Simulation summary

compound; symmetry; measured; theory; remark; result
LiInSiO4; Pnma; -; r2SCAN; -; "mean Bader charge (Li) 0.91 e; mean Bader charge (In) 2.05 e; mean Bader charge (Si) 3.30 e; mean Bader charge (O) -1.56 e"
GeAs4Se7; P-3m1; -; r2SCAN+rVV10; -; "bulk over shear modulus 1.52; longitudinal sound speed 3.75 km/s; transverse sound speed 2.22 km/s; mean sound speed 2.46 km/s; Debye temperature 258 K; minimum lattice thermal conductivity 0.57 W/(m K)"
C20O2I2F8; P21/c; -; r2SCAN+rVV10; -; "mean Bader charge (C) 0.36 e; mean Bader charge (O) -1.15 e; mean Bader charge (I) 0.27 e; mean Bader charge (F) -0.68 e"
RbPrSe4; P4/nbm; -; HSE06; 4f levels left out; calculated least direct gap 2.13 eV
PbSn3Se4; Cmmm; -; r2SCAN+rVV10; -; "field gradient Vzz (Pb) -0.46 ×10²¹ V/m²; field gradient's asymmetry (Pb) 0.58"
Ca3ZnGe5O14; P321; -; r2SCAN shifted to the HSE06 gap; -; "refractive index at long wavelengths 1.79; electronic permittivity 3.19; refractive index at 589 nm 1.81; birefringence at long wavelengths 0.044; birefringence at 589 nm 0.045; Abbe number 49"
RbCoZrSe3; P21/m; -; r2SCAN+rVV10; -; calculated band gap 0.5 eV
NaMnFe2(PO4)3; C2/c; -; r2SCAN+U; -; volume 12 Å³/atom
CrV6Sb3O24; R3; -; r2SCAN+U shifted to the HSE06 gap; -; "refractive index at long wavelengths 1.93; electronic permittivity 3.73; refractive index at 589 nm 1.99; birefringence at long wavelengths 0.009; birefringence at 589 nm 0.010; Abbe number 21"
Bi2Te2Se; P21/m; Bi2Te2Se (alloy, R-3m): bulk modulus = 38.3 GPa (synchrotron powder diffraction); r2SCAN+rVV10; -; bulk modulus 35 GPa
Cs4PbGe3Br12; Im-3m; -; r2SCAN+rVV10; -; "field gradient Vzz (Cs) 1.19 ×10²¹ V/m²; field gradient's asymmetry (Cs) 0.00; quadrupole coupling size (Cs) 0.099 MHz; highest NQR line (Cs) 0.021 MHz; field gradient Vzz (Pb) 0.00 ×10²¹ V/m²; field gradient Vzz (Ge) -1.95 ×10²¹ V/m²"
CaYPd2Al4; Amm2; -; r2SCAN; -; "absorption of a small sphere in water (400 to 700 nm) 19 μm²/μm³; absorption of a small sphere in water (700 to 1350 nm) 6.7 μm²/μm³"
MnZrSe4; C2/m; -; r2SCAN+rVV10; -; "magnetisation 0.25 T; spin polarisation at Fermi level 67 %"
Ba4As3; I-43d; -; r2SCAN+rVV10; -; "magnetisation 0.016 T; spin polarisation at Fermi level -20 %"
TlAsO4; Cmcm; -; r2SCAN; -; "hole mass (along a) 1.6 m_e; hole mass (along c) 2.2 m_e; hole mass (along b) 2.7 m_e"
KCuF5; Immm; -; r2SCAN; -; "mean Bader basin volume (K) 19.2 Å³; mean Bader basin volume (Cu) 6.4 Å³; mean Bader basin volume (F) 14.3 Å³"